| crystal | space group | system | functional | remark | result | expt. |
|---|---|---|---|---|---|---|
| CdInAlO4 | R3m | +1.6% biaxial strain in the (11-20) plane | revPBE+D3 | doubtful | harmonic mean of the directional hole effective masses 2.717 m0 | - |
| CSi7 | Cm | - | GFN1-xTB (tight binding) | - | volume per atom 18.9 Å³ per atom | - |
| F2 Mn1 | P4_2/mnm | constrained to the FeF2 lattice | LDA | - | largest atomic spin magnetic moment 4.782 μB | unstrained F2 Mn1 (rutile, P42/mnm): ordered moment 5 μB (for Mn) |
| K1 Li1 Nb2 O6 | R3m | -1.6% (0001) biaxial strain | PBEsol | - | theoretical minimum vertical band gap 2.156 eV | - |
| ordered Sc0.5In0.5N | R-3m | uniaxial ε_[0001] = +3%, ε_⊥ = 0 | HSEsol+SOC | - | theoretical band gap E_g 2.61 eV | - |
| Nb1 Se2 | - | 2D sheet | PBEsol | - | density of electronic states g(E) within roughly 0.2 eV on either side of the Fermi level 0.687 states/eV per atom; average in-plane Young's modulus of the sheet 74.11 N/m | - |
| Cs1 I3 Pb1 | Pm-3m | pressurized to 2 GPa | PBE+D3(BJ) | - | volume per atom 45.1 Å³ per atom | Cs1 I3 Pb1 (Pnma) at ambient pressure: volume 44.39 Å³/atom (293 K, diffraction) |
| ordered Ge0.25Si0.75O2 | P-4 | uniaxial [100] strain of +3% | PBE | - | conduction-band effective mass 0.60 m0 | - |
| H1 I2 Na3 | P4/mmm | - | PET-OMat-S+D3(BJ) (machine-learned potential) | - | minimum optical phonon frequency ω_min at the Γ point (imaginary modes negative) -148.6 cm-1 | - |
| Bi1 In1 Li2 S4 | C2/m | - | PET-MAD-S 1.6+D3(BJ) (machine-learned potential) | - | formation enthalpy -1.07 eV atom⁻¹ | - |
| CuGaSeTe | - | sheet | PBE | doubtful | E_vac − E_F 5.25 eV | - |
| Pt1 Te2 | - | 2D sheet | HSE06 | - | ionization potential 5.14 eV | - |
| Co6 Li1 P4 | P-6m2 | - | LDA | - | formation enthalpy -0.81 eV atom⁻¹ | - |
| Ba1 Hf2 O6 Sr1 | Fm-3m | - | PBE0@PBE | - | theoretical minimum vertical band gap 6.173 eV | - |
| Al1 B1 N2 | P-4m2 | sheared by +1.2% between the [100] and [001] axes | GW (G0W0 from PBE) | - | theoretical minimum vertical band gap 4.516 eV | - |
| Cr1 O9 Re2 | P4/mmm | - | PBEsol | - | volume per atom 12.8 Å³ per atom | - |